rVV10 gives VMo₂S₃Se₃ in P3m1, no. 156 a formation energy from the elements of -0.6 eV/atom. HSE06+D3(BJ) gives Sn₃SeS₅ in P3m1, no. 156 a computed band gap of 1.6 eV. DFT (r2SCAN) predicts that MgGeN₂ in I4̄2d, no. 122 has a computed band gap of 3.2 eV. As measured, MgGeN2 (Pna21) has a band gap of 4.28 eV (film, optical transmittance). DFT-PBEsol gives A15 V₃As in Pm3̄n, no. 223 (remark: without LO-TO splitting) a highest Γ-point phonon frequency of 302 cm^-1. optB88-vdW gives In₅AlP₆ in P3m1, no. 156 (remark: doubtful: it includes the strain energy of another functional's geometry) a formation energy from the elements of -0.3 eV/atom. MACE-MPA-0 (machine-learned potential) gives Cu₃UO₄ in I4/mmm, no. 139 (remark: doubtful: it relaxed to a cell whose proportions differ from the given one's by over 8%; without LO-TO splitting) a highest Γ-point phonon frequency of 611 cm^-1. hybrid DFT (HSE06) predicts that K2Na2MgZn3P4 in Fmm2 (+1% uniaxial strain along [100]) has an a-axis lattice constant of 8.407 Å, a lattice constant b of 8.357 Å, a lattice constant c of 15.02 Å, a D_calc of 2.950 g/cc, a mean nearest-neighbour distance of 2.718 Å and a shortest center-to-vertex distance in the P coordination polyhedron of 2.473 Å. DFT-PBEsol predicts that NbPt in Pmma (+0.8% uniaxial strain along [001]) has a density of states within about 0.2 eV of the Fermi energy of 0.845 states/eV per atom, a ⟨vF⟩ of 4.083 10⁵ m/s, an E(ε) − E(0) of 1.074 meV per atom and an axial stress under uniaxial loading (tensile positive) of 2.649 GPa. r²SCAN+SOC gives MgTiCu₄ in Cmmm, no. 65 a volume per atom of 13 Å3/atom. HISS gives chalcopyrite ZnSnSb₂ a volume per atom of 31 Å3/atom. DFT-PBEsol predicts that SrOF in C2/m, no. 12 (remark: doubtful) has a hole effective mass mh* harmonically averaged over directions of 6.712 mₑ. DD-RSH-CAM gives CaAg₂GeS₄ in I222, no. 23 (+1.5% uniaxial strain along [100]) a computed minimum vertical band gap of 2.288 eV. N12-SX gives NaCdI₃ in C2/m, no. 12 (on the lattice of AgCdI3) a computed band gap of 3.0 eV. rVV10 predicts that ordered HfPtSe₃.₅Te₀.₅ in P3m1, no. 156 (at 4 GPa) (remark: without LO-TO splitting) has a highest Γ-point phonon frequency of 219 cm^-1. hybrid DFT (HSE06) predicts that ilmenite-type MgGeO₃ (+3% biaxial strain in the (10-10) plane, other dimensions held) (remark: without LO-TO splitting) has a highest Γ-point phonon frequency of 685 cm^-1. In experiments on unstrained MgGeO3 (R-3), the highest zone-centre phonon is 719 cm⁻¹ (powder, 293 K, Raman spectroscopy). LDA+U gives SrFe₂O₆ in P3̄1m, no. 162 (remark: not the ground state) a computed band gap of 1.1 eV. rSCAN gives SrRhNiGa₂ in I4̄m2, no. 119 a density of states within about 0.2 eV of the Fermi energy of 0.363 states/eV per atom. TM predicts that MgCu₂SiS₄ in Pmn2₁, no. 31 (+1.5% biaxial strain in the (001) plane, other dimensions held) has a computed band gap of 1.8 eV. As measured, unstrained MgCu2SiS4 (orthorhombic, Pmn21) has a band gap of 3.2 eV. PBEsol+SOC gives RbIrTe₂ in P3̄m1, no. 164 an electron effective mass of 0.29 mₑ. SG4 gives ordered Cd₀.₅Mg₀.₅S₀.₅Se₀.₅ in Pmm2, no. 25 a total (electronic + ionic) dielectric constant of 8. DFT-PBEsol predicts that Y₃NO₃ in R3̄m, no. 166 has a wavenumber of the lowest-lying optical phonon at the Brillouin zone centre (negative if imaginary) of 90.31 cm^-1, a mean clamped-ion dielectric constant of 5.052, a lattice thermal conductivity (κxx + κyy + κzz)/3 at room temperature of 14.80 W m-1 K-1, a κL perpendicular to c at room temperature of 13.70 W m-1 K-1, a lattice thermal conductivity κL along c at room temperature of 17.01 W m-1 K-1 and an average lattice thermal conductivity of the isotopically pure crystal at room temperature of 14.80 W m-1 K-1. DFT (LDA) gives TaB in Cmcm, no. 63 (-0.75% uniaxial strain along [001]) a density of states within about 0.2 eV of the Fermi energy of 0.218 states/eV per atom and a ⟨vF⟩ of 6.476 10⁵ m/s. r²SCAN+rVV10 predicts that WMo₂Se₂Te₄ in P3m1, no. 156 (-1% biaxial strain in the (0001) plane) (remark: without LO-TO splitting) has a highest Γ-point phonon frequency of 297 cm^-1. DFT-PBEsol predicts that Al₂Ge₂O₇ in C2/m, no. 12 has a formation energy from the elements of -2.2 eV/atom. hybrid DFT (HSE06) gives SrVO₂ in R3̄m, no. 166 (on the lattice of CaVO2) a magnetic moment of 0.8 μ_B/atom. r²SCAN+SOC gives CaHgC₄N₄S₄ in I4̄, no. 82 a formation energy from the elements of -0.2 eV/atom. DFT-PBEsol gives YAgSn2S4 in P2/m (+1% uniaxial strain along [001]) an E(ε) − E(0) of 0.478 meV per atom and an axial stress under uniaxial loading (tensile positive) of 0.696 GPa. rVV10 predicts that TiTe₂ in R3̄m, no. 166 has a density of states within about 0.2 eV of the Fermi energy of 0.521 states/eV per atom and a ⟨vF⟩ of 3.742 10⁵ m/s. DFT-PBEsol gives WC-type MoN in P-6m2 a bulk modulus of 379 GPa. In experiments on MoN (P63mc), the bulk modulus is 345 GPa (powder, synchrotron X-ray diffraction in a diamond anvil cell). hybrid DFT (HSE06) predicts that ordered BaSe₀.₂₅Te₀.₇₅ in Pmmm, no. 47 (at 1.5 GPa) has a computed minimum vertical band gap of 2.286 eV. DFT (r2SCAN) predicts that VAg in P4/nmm (on the lattice of TiAg) has a magnetic moment of 0.5 μ_B/atom. MACE-MPA-0 (machine-learned potential) gives Cs₂ScO₆Cl in Fm3̄m, no. 225 a wavenumber of the lowest-lying optical phonon at the Brillouin zone centre (negative if imaginary) of -522.1 cm^-1.